Computed values

| Compound | Symmetry | Case | lab value | Method | Result |
|---|---|---|---|---|---|
| LuGaO3 | P63/mmc | - | LuGaO3 (phase not stated): density = 8.8 g/cm³ | DFT-PBEsol | a-axis lattice constant 3.418 Å; lattice parameter c 11.56 Å; mass per unit volume 8.310 g cm⁻³; average nearest-neighbor distance ⟨dNN⟩ 1.980 Å |
| Eu2ReB2 | Pnma | - | - | PBE+U | a-axis lattice constant 7.055 Å; lattice constant b 5.552 Å; lattice parameter c 11.06 Å |
| tetragonal InGa2As2Sb | I-4m2 | - | - | DFT-PBEsol | a-axis lattice constant 4.215 Å; lattice parameter c 17.88 Å; mass per unit volume 5.497 g cm⁻³; average nearest-neighbor distance ⟨dNN⟩ 2.541 Å |
| trigonal Hf6O (hafnium oxide) | P-31c | - | - | DFT-r2SCAN | a-axis lattice constant 5.551 Å; lattice parameter c 10.19 Å; mass per unit volume 13.28 g cm⁻³; average nearest-neighbor distance ⟨dNN⟩ 2.263 Å; distance from oxygen to the closest atom in its first coordination shell 2.263 Å; longest O–neighbour distance in the first coordination sphere 2.263 Å |
| cubic ordered InAs0.75P0.25 | P-43m | - | - | DFT-PBE | a-axis lattice constant 6.129 Å; mass per unit volume 5.156 g cm⁻³; average nearest-neighbor distance ⟨dNN⟩ 2.631 Å |
| NaLaTi2O6 | Amm2 | -1.2% biaxial strain in the (010) plane | - | DFT-PBEsol | a-axis lattice constant 7.699 Å; lattice constant b 5.496 Å; lattice parameter c 5.381 Å; mass per unit volume 5.158 g cm⁻³; average nearest-neighbor distance ⟨dNN⟩ 2.061 Å; distance from sodium to the closest atom in its first coordination shell 2.686 Å |
| orthorhombic Ti2CN | Pmm2 | - | - | DFT-r2SCAN | a-axis lattice constant 2.681 Å; lattice constant b 2.974 Å; lattice parameter c 5.146 Å; mass per unit volume 4.928 g cm⁻³; average nearest-neighbor distance ⟨dNN⟩ 2.174 Å; distance from carbon to the closest atom in its first coordination shell 2.169 Å |
| orthorhombic CrMn2Si6 (chromium manganese silicide) | C222 | - | - | DFT-PBE | a-axis lattice constant 4.373 Å; lattice constant b 7.607 Å; lattice parameter c 12.79 Å |
| orthorhombic Hf3WO8 (hafnium tungsten oxide) | Pmmm | under biaxial strain of +1% in the (001) plane | - | DFT-PBEsol | a-axis lattice constant 3.574 Å; lattice constant b 5.009 Å; lattice parameter c 7.020 Å; mass per unit volume 11.20 g cm⁻³; average nearest-neighbor distance ⟨dNN⟩ 2.152 Å; distance from oxygen to the closest atom in its first coordination shell 2.141 Å |
| cubic ZrO2 | - | - | a = 5.07 Å (fluorite), density = 5.9 g/cm³ (cubic, stabilised with CaO) | DFT (LDA) | a-axis lattice constant 5.034 Å; mass per unit volume 6.417 g cm⁻³; average nearest-neighbor distance ⟨dNN⟩ 2.180 Å; shortest Zr–X distance (X any atom) 2.180 Å |
| tetragonal CaCoNiAs2 (calcium cobalt nickel arsenide) | I-4m2 | - | - | DFT-PBEsol | a-axis lattice constant 3.988 Å; lattice parameter c 10.02 Å; mass per unit volume 6.412 g cm⁻³; average nearest-neighbor distance ⟨dNN⟩ 2.478 Å; distance from nickel to the closest atom in its first coordination shell 2.319 Å; longest Ni–neighbour distance in the first coordination sphere 2.319 Å |
| hexagonal Co2AgAu intermetallic | P-6m2 | +1.5% [1-100] uniaxial strain | - | DFT-PBEsol | a-axis lattice constant 2.737 Å; lattice parameter c 17.52 Å; mass per unit volume 12.49 g cm⁻³; average nearest-neighbor distance ⟨dNN⟩ 2.686 Å; distance from cobalt to the closest atom in its first coordination shell 2.682 Å; longest Co–neighbour distance in the first coordination sphere 2.737 Å |
| TiO2-II | Pbcn | +1% biaxial strain in the (100) plane | TiO2 (Pbcn): a = 4.531, b = 5.501, c = 4.906 Å (powder, on the paper's own axes); unstrained TiO2 (TiO2 II (α-PbO2 type), Pbcn): density = 4.329 g/cm³ | DFT (LDA) | a-axis lattice constant 4.455 Å; lattice constant b 5.500 Å; lattice parameter c 4.902 Å; mass per unit volume 4.416 g cm⁻³; average nearest-neighbor distance ⟨dNN⟩ 1.867 Å; distance from oxygen to the closest atom in its first coordination shell 1.867 Å |
| monoclinic MoAs2 (molybdenum arsenide) | C2/m | - | a = 9.062, b = 3.296, c = 7.715 Å (monoclinic OsGe2-type, C12/m1 setting, powder XRD, on the paper's own axes) | DFT-r2SCAN | a-axis lattice constant 9.073 Å; lattice constant b 3.327 Å; lattice parameter c 7.744 Å; mass per unit volume 8.014 g cm⁻³; average nearest-neighbor distance ⟨dNN⟩ 2.545 Å; lattice angle β of the conventional cell 119.4 ° |
| monoclinic GaAl2B3N6 | Cm | -0.75% [010] uniaxial strain | - | PBE+D3(BJ) | a-axis lattice constant 10.98 Å; lattice constant b 2.687 Å; lattice parameter c 8.538 Å; mass per unit volume 3.761 g cm⁻³; average nearest-neighbor distance ⟨dNN⟩ 1.607 Å; distance from boron to the closest atom in its first coordination shell 1.448 Å |
| Rb4NiO3 | P-1 | - | - | PBE+U | a-axis lattice constant 6.913 Å; lattice constant b 6.924 Å; lattice parameter c 9.496 Å |
| natrite (Na2CO3) | - | - | a = 8.905, b = 5.237, c = 6.045 Å (on the paper's own axes), density = 2.5 g/cm³ (298 K) | DFT-PBEsol | a-axis lattice constant 8.851 Å; lattice constant b 5.292 Å; lattice parameter c 6.014 Å; mass per unit volume 2.564 g cm⁻³; average nearest-neighbor distance ⟨dNN⟩ 1.673 Å; lattice angle β of the conventional cell 102.9 ° |
| monoclinic LaYNb2O8 (lanthanum yttrium niobium oxide) | C2 | -1.5% [010] uniaxial strain | - | DFT-PBE | a-axis lattice constant 7.334 Å; lattice constant b 11.22 Å; lattice parameter c 5.232 Å; mass per unit volume 5.624 g cm⁻³; average nearest-neighbor distance ⟨dNN⟩ 1.972 Å; distance from lanthanum to the closest atom in its first coordination shell 2.464 Å |
| orthorhombic CoCu intermetallic | Cmmm | at 20 gigapascals | - | DFT-PBEsol | a-axis lattice constant 2.557 Å; lattice constant b 3.912 Å; lattice parameter c 4.028 Å; mass per unit volume 10.09 g cm⁻³; average nearest-neighbor distance ⟨dNN⟩ 2.337 Å; distance from copper to the closest atom in its first coordination shell 2.337 Å |
| CoNiCuAl3 | Cmcm | at 6 GPa | - | DFT-r2SCAN | a-axis lattice constant 4.086 Å; lattice constant b 8.357 Å; lattice parameter c 8.263 Å; mass per unit volume 6.171 g cm⁻³; average nearest-neighbor distance ⟨dNN⟩ 2.409 Å; distance from cobalt to the closest atom in its first coordination shell 2.388 Å |
| rhombohedral KLaNBr | R3m | under biaxial strain of -0.8% in the (11-20) plane | - | DFT-PBEsol | a-axis lattice constant 3.875 Å; lattice parameter c 22.36 Å; mass per unit volume 4.624 g cm⁻³; average nearest-neighbor distance ⟨dNN⟩ 2.742 Å; distance from lanthanum to the closest atom in its first coordination shell 2.387 Å; longest La–neighbour distance in the first coordination sphere 2.401 Å |
| orthorhombic Ta3VO10 (tantalum vanadium oxide) | Pmm2 | - | - | DFT-PBE | a-axis lattice constant 3.784 Å; lattice constant b 7.409 Å; lattice parameter c 6.192 Å; mass per unit volume 7.210 g cm⁻³; average nearest-neighbor distance ⟨dNN⟩ 1.890 Å |
| tetragonal ordered Sn0.5Ge0.5 | I-4m2 | - | - | DFT-PBEsol | a-axis lattice constant 5.426 Å; lattice parameter c 3.058 Å; mass per unit volume 7.058 g cm⁻³; average nearest-neighbor distance ⟨dNN⟩ 2.819 Å |
| trigonal Nb6CN2 | P-3m1 | under biaxial strain of -3% in the (0001) plane | - | DFT-r2SCAN | a-axis lattice constant 3.036 Å; lattice parameter c 15.06 Å; mass per unit volume 8.254 g cm⁻³; average nearest-neighbor distance ⟨dNN⟩ 2.165 Å; distance from nitrogen to the closest atom in its first coordination shell 2.163 Å; longest N–neighbour distance in the first coordination sphere 2.164 Å |